Task: estimate the PBEsol result for a (110)-oriented slab of aluminum antimonide (~8 Å thick, outermost Sb replaced by P).
Answer: average nearest-neighbor distance 2.548 Å, vertical distance between the top and bottom atoms 6.374 Å and distance from a substituted site to the nearest host atom in the film 2.414 Å

Q: What does PBE give for rhombohedral Ti<sub>2</sub>CoMgO<sub>6</sub> in R3 (remark: doubtful)?
A: The hole effective mass (harmonic mean over directions) is 6.629 m_e.

Task: estimate the LDA result for monoclinic aluminum arsenide in C2/m.
Answer: atomic volume 23.1 Å³ per atom
In experiments on AlAs (F-43m), the volume is 22.67 Å³/atom (diffraction).

Task: estimate the PBEsol result for neutral V<sub>Ni</sub> (next to 4 Fe, 4 Ni and 4 Pd) in tetragonal Ni<sub>3</sub>Pd<sub>3</sub>FeMn in P-4m2 (32-atom simulation cell).
Answer: near-Fermi-level density of states (DOS, window half-width ≈ 0.4 eV) 0.769 states/eV per atom, spin polarization near E<sub>F</sub> -30.74 % and highest spin moment of any atom 3.682 Bohr magnetons

Task: estimate the PET-OMat-S (machine-learned potential) result for the (11-20) surface of InGaAsSb in P3m1 (8.5 Å film).
Answer: surface energy σ 0.24 J m-2

Q: What does PET-OMAD-S (machine-learned potential) give for the (100) surface plane of orthorhombic AlGa<sub>2</sub>As<sub>2</sub>Sb in Imm2 (8.4 Å thin film)?
A: The surface energy σ is 0.61 J m-2.

Q: What does PBEsol give for the (010) surface plane of monoclinic Nb<sub>2</sub>TaN<sub>3</sub> in Cm (7.3 Å thin film)?
A: The electron work function is 4.22 eV.

Task: estimate the PBE result for KRbAu2 in Fm-3m.
Answer: a-axis lattice constant 8.225 Å, density ρ 6.189 g/cc, average nearest-neighbor distance 3.562 Å and minimum distance between any two atoms 3.562 Å

Task: estimate the r²SCAN result for In2S3 in R-3c.
Answer: bulk elastic modulus 83 GPa
Experiment gives In2S3 (I41/amd) a bulk modulus of 63 GPa (powder, high-pressure X-ray diffraction).

Q: What does PET-OMat-S (machine-learned potential) give for the (110) surface plane of cubic manganese metal in Fm-3m (8.7 Å thin film)?
A: The surface energy σ is 2.76 J m-2.

Task: estimate the rSCAN result for Co<sub>Rh</sub> in tetragonal Rh<sub>2</sub>YSi<sub>2</sub> in I4/mmm (1 of 10 replaced) (remark: doubtful: it includes the strain energy of another functional's geometry).
Answer: substitution energy 1.11 eV

Task: estimate the PET-MAD-S 1.6 (machine-learned potential) result for monoclinic Zn<sub>6</sub>Cd<sub>3</sub>Mg<sub>3</sub>Se<sub>8</sub>S<sub>4</sub> in Cm.
Answer: bulk elastic modulus 57 GPa

Q: What does LDA give for the (110) surface plane of L10-ordered GaMn (11.3 Å thin film)?
A: The near-Fermi-level density of states (DOS, window half-width ≈ 0.2 eV) is 0.660 states/eV per atom, the spin polarization near E<sub>F</sub> is -20.95 % and the highest spin moment of any atom is 3.428 Bohr magnetons.

Task: estimate the LDA result for monoclinic Ag<sub>4</sub>Mg<sub>2</sub>SiGeTe<sub>8</sub> in C2.
Answer: energy of mixing ΔE<sub>mix</sub> (reference states: MgAg<sub>2</sub>GeTe<sub>4</sub> and MgAg<sub>2</sub>SiTe<sub>4</sub>, both in space group I-4) 0.654 meV per atom

Task: estimate the PBE result for the (010) surface plane of orthorhombic NbTiSi<sub>4</sub> in Amm2 (7.0 Å thin film).
Answer: near-Fermi-level density of states (DOS, window half-width ≈ 0.2 eV) 0.514 states/eV per atom

Task: estimate the rev-vdW-DF2 result for orthorhombic indium(I) bromide in Cmcm.
Answer: computed lowest direct band-gap energy E<sub>dir</sub> 1.274 eV
When it is measured, the smallest direct gap is 2.33 eV (2 K, polarised reflection).

Q: What does PBEsol give for tetragonal AlNiRuTa in P4mm?
A: The atomic volume is 13.8 Å³ per atom.

Task: estimate the PBE result for C<sub>B</sub> in hexagonal Co<sub>3</sub>ScB<sub>2</sub> in P6/mmm (25% C doping).
Answer: near-Fermi-level density of states (DOS, window half-width ≈ 0.4 eV) 0.515 states/eV per atom

Task: estimate the r²SCAN result for neutral V<sub>Te</sub> in trigonal Sn<sub>3</sub>STe<sub>2</sub> in P-3m1 (24-atom simulation cell).
Answer: mean outward relaxation of the nearest neighbours around the defect -0.186 Å and maximum change in position of a host atom 0.550 Å

Task: estimate the WC result for W<sub>Nb</sub> in monoclinic NbTaO<sub>5</sub> in P2/m (1 of 4 replaced) (remark: doubtful: it includes the strain energy of another functional's geometry).
Answer: substitution energy 2.25 eV

Q: What does PBEsol give for the (11-20) surface plane of trigonal GaInPSb in P3m1 (4.2 Å thin film)?
A: The average nearest-neighbor distance is 2.422 Å, the film thickness measured between the outermost atomic centers is 2.852 Å and the minimum distance between any two atoms is 2.301 Å.

Task: estimate the PBEsol result for the (11-20) surface plane of trigonal Ga<sub>3</sub>PAs<sub>2</sub> in P3m1 (5.9 Å thin film).
Answer: average nearest-neighbor distance 2.391 Å, film thickness measured between the outermost atomic centers 4.508 Å and minimum distance between any two atoms 2.323 Å

Task: estimate the r²SCAN result for a neutral Si-on-Sn antisite in SnSi7 in P-43m (64-atom cell, Sn-rich).
Answer: defect formation energy -0.72 eV

Q: What does r²SCAN give for orthorhombic InAlSc<sub>6</sub>N<sub>8</sub> in Pmm2?
A: The density ρ is 4.828 g/cc, the average nearest-neighbor distance is 2.204 Å, the a-axis lattice constant is 3.158 Å, the length of lattice vector b is 4.503 Å, the unit cell dimension c is 12.67 Å and the average bond length from In to its 6 closest atoms is 2.313 Å.

Task: estimate the PBE+D3(BJ) result for the (100) surface plane of tetragonal In<sub>4</sub>CuAg in I422 (10.2 Å thin film) (remark: doubtful: it includes the strain energy of another functional's geometry).
Answer: surface energy σ 0.89 J m-2

Q: What does vdW-DF-cx give for C<sub>N</sub> (next to 3 Ge) in hexagonal Ge<sub>3</sub>Si<sub>3</sub>N<sub>8</sub> in P-6 (1 of 16 replaced)?
A: The computed width of the largest electronic gap close to E<sub>F</sub> is 1.571 eV and the computed E<sub>LUMO</sub> − E<sub>HOMO</sub> is 0.150 eV.

Task: estimate the HSE06@PBE result for the (110) surface of HfNF in F-43m (9.1 Å film).
Answer: valence band maximum below the vacuum level 5.77 eV

Q: What does rev-vdW-DF2 give for BN in Fmm2?
A: The computed lowest direct band-gap energy E<sub>dir</sub> is 4.497 eV.
In the lab, BN (hexagonal (h-BN), P63/mmc) shows a smallest direct gap of 6.4 eV (film, 300 K, photocurrent spectroscopy).

Q: What does PBEsol give for the (010) surface plane of orthorhombic Mo<sub>2</sub>W<sub>2</sub>Nb in Fmm2 (4.5 Å thin film)?
A: The average nearest-neighbor distance is 2.558 Å, the film thickness measured between the outermost atomic centers is 2.404 Å and the minimum distance between any two atoms is 2.489 Å.

Q: What does PBE give for a (0001)-oriented slab of cobalt (~12 Å thick, outermost Co replaced by Ir)?
A: The near-Fermi-level density of states (DOS, window half-width ≈ 0.2 eV) is 0.978 states/eV per atom, the spin polarization near E<sub>F</sub> is -26.78 % and the highest spin moment of any atom is 1.696 Bohr magnetons.

Q: What does PBE+D3 give for Mg3Cd5Te8 in Amm2?
A: The computed width of the largest electronic gap close to E<sub>F</sub> is 1.000 eV and the computed E<sub>LUMO</sub> − E<sub>HOMO</sub> is 1.000 eV.

Task: estimate the PBEsol result for RbK2B2Ta3O12 in Amm2.
Answer: energy of mixing ΔE<sub>mix</sub> (reference states: K<sub>3</sub>B<sub>2</sub>Ta<sub>3</sub>O<sub>12</sub> and Rb<sub>3</sub>B<sub>2</sub>Ta<sub>3</sub>O<sub>12</sub>, both in space group P-62m) 0.348 meV per atom